Calculated properties

1T-tin diselenide (P-3m1), tin-site iridium, 1 in 9 by HSE06+D3(BJ) -> calculated largest energy gap near the Fermi level 1.146 eV, calculated occupied-unoccupied gap 0.000 eV [lab value: undoped SnSe2 (P-3m1): band gap 1.0 eV]
Ga3N2P (R3), In substituting for Ga (next to 3 N and 1 P), 1 in 24 by r2SCAN+rVV10 -> calculated largest energy gap near the Fermi level 0.548 eV, calculated occupied-unoccupied gap 0.548 eV
Cd2F5K (Immm), fluorine-site sulfur (3-fold site), 1 in 20 by PBEsol0 (remark: doubtful) -> calculated largest energy gap near the Fermi level 2.703 eV
Fr2ScInCl6 (Fm-3m), neutral Cl vacancy, 30-atom cell by r2SCAN meta-GGA -> calculated largest energy gap near the Fermi level 2.151 eV, calculated occupied-unoccupied gap 0.756 eV
ordered Sn0.25Ge0.5Si0.25Se2 (P-4) by HSE06 hybrid DFT -> calculated largest energy gap near the Fermi level 2.682 eV, calculated occupied-unoccupied gap 2.682 eV
AsP2Rb2 (Fmmm) by HSE06 hybrid DFT -> calculated largest energy gap near the Fermi level 1.308 eV, calculated occupied-unoccupied gap 1.308 eV
HgSe2TeZn2 (P3m1) by HSE06 hybrid DFT -> calculated largest energy gap near the Fermi level 0.884 eV, calculated occupied-unoccupied gap 0.884 eV
ordered In0.4Ga0.2Al0.4As (Imm2), neutral lithium interstitial, 30-atom cell by DFT (PBEsol) -> calculated largest energy gap near the Fermi level 0.492 eV, calculated occupied-unoccupied gap 0.000 eV
CdGeIn2N4 (I-42m), neutral cadmium monovacancy, 32-atom cell by r2SCAN meta-GGA -> calculated largest energy gap near the Fermi level 0.536 eV, calculated occupied-unoccupied gap 0.536 eV
ordered InSe0.5S0.5 (Imm2) by r2SCAN+D3(BJ) -> calculated largest energy gap near the Fermi level 1.076 eV, calculated occupied-unoccupied gap 1.076 eV
Ag2CdS4Si (Pmn21) by r2SCAN meta-GGA -> calculated largest energy gap near the Fermi level 1.518 eV, calculated occupied-unoccupied gap 1.518 eV [lab value: band gap 2.56 eV (powder, diffuse reflectance)]
Al7P3AsSb3 (R3m), N substituting for P (site 2 of 3), 1 in 9 by r2SCAN50 -> calculated largest energy gap near the Fermi level 2.052 eV, calculated occupied-unoccupied gap 2.052 eV
InGa3Sb4 (Pm), neutral Ga vacancy (site 2 of 3), 32-atom cell by HSE06 hybrid DFT -> calculated largest energy gap near the Fermi level 0.338 eV, calculated occupied-unoccupied gap 0.000 eV [lab value: undoped Ga0.75In0.25Sb (alloy, F-43m): band gap 0.5 eV (polycrystal, 300 K, electrical and optical)]
Cl2CoS2 (C2/m) by DD-RSH-CAM -> calculated largest energy gap near the Fermi level 2.023 eV, calculated occupied-unoccupied gap 2.023 eV
ordered Mg0.5Cd0.5S0.5Se0.5 (Pm) by HSE06 hybrid DFT -> calculated largest energy gap near the Fermi level 2.489 eV, calculated occupied-unoccupied gap 2.489 eV
Lu4Hf3O12 (P-1), Se substituting for O (site 6 of 6), 1 in 24 by r2SCAN0 -> calculated largest energy gap near the Fermi level 5.593 eV, calculated occupied-unoccupied gap 5.593 eV